[r²SCAN] monoclinic TiZrSi2 (space group P21/m, #11), Al_Si defect (next to 2 Si, 3 Ti and 4 Zr), 12.5% Al: unit-cell parameter a = 5.214 angstrom, lattice parameter b = 3.719 angstrom, unit-cell edge length c = 6.829 angstrom, mean dopant–neighbour distance over the 9 closest atoms = 2.700 angstrom, relative change in volume per atom = 1.586 %
[PBEsol] monoclinic MoHfAs4 (space group Cm, #8), Zn_As defect (next to 3 As, 2 Hf and 3 Mo), 1 in 24: unit-cell parameter a = 9.367 angstrom, lattice parameter b = 3.350 angstrom, unit-cell edge length c = 7.813 angstrom, mean dopant–neighbour distance over the 8 closest atoms = 2.913 angstrom, relative change in volume per atom = -0.089 %
[PBE] tetragonal iridium dioxide (space group P42/mnm, #136): unit-cell parameter a = 4.526 angstrom, unit-cell edge length c = 3.176 angstrom, crystallographic density D_x = 11.44 g cm⁻³, average nearest-neighbor distance = 1.974 angstrom, shortest interatomic distance = 1.974 angstrom [measured: a = 4.498, c = 3.154 Å (powder, X-ray diffraction peak positions), density = 11.66 g/cm³ (tetragonal)]
[PBEsol] monoclinic NiCoZr2Si4 (space group Pm, #6): unit-cell parameter a = 5.186 angstrom, lattice parameter b = 3.692 angstrom, unit-cell edge length c = 6.108 angstrom, lattice parameter β (conventional cell) = 92.20 deg
[r²SCAN] CdAs2 (space group I4122): unit-cell parameter a = 8.051 angstrom, unit-cell edge length c = 4.708 angstrom [measured: a = 7.954, c = 4.678 Å]
[PBE] alpha-manganese sulphate: unit-cell parameter a = 5.325 angstrom, lattice parameter b = 8.177 angstrom, unit-cell edge length c = 6.924 angstrom, crystallographic density D_x = 3.327 g cm⁻³, average nearest-neighbor distance = 1.590 angstrom, average distance between Mn and its 6 nearest neighbours = 2.216 angstrom [measured: a = 5.267, b = 8.046, c = 6.848 Å (diffraction, on the paper's own axes), density = 3.46 g/cm³ (α, X-ray density, from lattice constants)]
[PBE+D3(BJ)] TaSe2 (space group P63/mmc): unit-cell parameter a = 3.422 angstrom, unit-cell edge length c = 12.66 angstrom [measured: a = 3.436 Å (powder XRD)]
[PBE] orthorhombic MoWO6 (space group Amm2, #38): unit-cell parameter a = 7.450 angstrom, lattice parameter b = 5.559 angstrom, unit-cell edge length c = 5.598 angstrom
[PBE+D3(BJ)] W2Mo2S7Se (space group P3m1), Bi substituting for Se, 1 in 4: unit-cell parameter a = 3.167 angstrom, unit-cell edge length c = 24.61 angstrom, mean dopant–neighbour distance over the 3 closest atoms = 2.865 angstrom, relative change in volume per atom = 1.065 %
[PBEsol] monoclinic Mo6W (space group C2/m, #12): unit-cell parameter a = 18.02 angstrom, lattice parameter b = 4.437 angstrom, unit-cell edge length c = 2.711 angstrom, crystallographic density D_x = 11.70 g cm⁻³, average nearest-neighbor distance = 2.710 angstrom, lattice parameter β (conventional cell) = 95.76 deg
[PBEsol] monoclinic LuLaSi2O7 (space group C2, #5), Al_Si defect, 25% Al: unit-cell parameter a = 7.047 angstrom, lattice parameter b = 9.027 angstrom, unit-cell edge length c = 4.774 angstrom, mean dopant–neighbour distance over the 4 closest atoms = 1.763 angstrom, relative change in volume per atom = 1.296 %
[PBE] trigonal AlCu2Ag (space group P3m1, #156): unit-cell parameter a = 2.793 angstrom, unit-cell edge length c = 8.574 angstrom
[PBEsol] argutite (germanium oxide), N_O defect, under -2% of biaxial strain in the (001) plane, 1 in 16: unit-cell parameter a = 4.342 angstrom, unit-cell edge length c = 2.939 angstrom, mean dopant–neighbour distance over the 3 closest atoms = 1.901 angstrom, relative change in volume per atom = 0.516 %
[r²SCAN] rhombohedral Al6O (space group R-3m, #166): unit-cell parameter a = 7.373 angstrom, unit-cell edge length c = 19.14 angstrom
[PBE+D3(BJ)] monoclinic SnGeS4 (space group P2/m, #10): unit-cell parameter a = 5.766 angstrom, lattice parameter b = 3.539 angstrom, unit-cell edge length c = 6.151 angstrom, crystallographic density D_x = 4.228 g cm⁻³, average nearest-neighbor distance = 2.463 angstrom, lattice parameter β (conventional cell) = 90.16 deg
[PBEsol] trigonal ZnCd2MgS4 (space group P3m1, #156), Ga_Zn defect, 1 in 4: unit-cell parameter a = 4.039 angstrom, unit-cell edge length c = 13.07 angstrom, mean dopant–neighbour distance over the 4 closest atoms = 2.466 angstrom, relative change in volume per atom = 1.158 %